DFT results

## Rb2Pb2O3 (I213)
DFT (r2SCAN) results
theoretical smallest direct gap including spin–orbit coupling (SOC): 1.50 eV

## PaNS (No. 129)
DFT (r2SCAN) results
theoretical smallest direct gap including spin–orbit coupling (SOC): 0.12 eV

## ScTaO<sub>4</sub> (No. 15)
DFT (r2SCAN) results
theoretical smallest direct gap including spin–orbit coupling (SOC): 4.42 eV

## K4HgSb2 (R-3m)
r2SCAN+rVV10 results
theoretical smallest direct gap including spin–orbit coupling (SOC): 1.09 eV

## Na<sub>5</sub>TlF<sub>6</sub> (No. 12)
DFT (r2SCAN) results
theoretical smallest direct gap including spin–orbit coupling (SOC): 4.60 eV

## Rb<sub>2</sub>Y<sub>2</sub>HfSe<sub>6</sub> (No. 12)
r2SCAN+rVV10 results
theoretical smallest direct gap including spin–orbit coupling (SOC): 2.38 eV

## RbLiTeO3·2H2O (P1)
DFT (r2SCAN) results
theoretical smallest direct gap including spin–orbit coupling (SOC): 4.71 eV

## AgScSnS<sub>3</sub> (No. 62)
DFT (r2SCAN) results
theoretical smallest direct gap including spin–orbit coupling (SOC): 1.52 eV

## MgWO<sub>4</sub> (No. 60)
DFT (r2SCAN) results
theoretical smallest direct gap including spin–orbit coupling (SOC): 3.32 eV
lab value: MgWO4 (P2/c): optical gap 4.17 eV (at an unstated temperature, by ultraviolet–visible spectroscopy, on a sample made by solid-state reaction)

## C6H9IS3 (P-1)
r2SCAN+rVV10 results
theoretical smallest direct gap including spin–orbit coupling (SOC): 2.81 eV

## K<sub>3</sub>GaSb<sub>2</sub> (No. 72)
r2SCAN+rVV10 results
theoretical smallest direct gap including spin–orbit coupling (SOC): 1.00 eV

## KScI4 (C2/c)
r2SCAN+rVV10 results
theoretical smallest direct gap including spin–orbit coupling (SOC): 2.32 eV